Calculations on MgO2Zn (P63mc, no. 186) (at a pressure of 1.5 GPa) with HSE06 yield a theoretical min. direct gap of 3.339 eV. As measured, MgO2Zn (alloy, P63mc) has a band gap of 4.5 eV (film).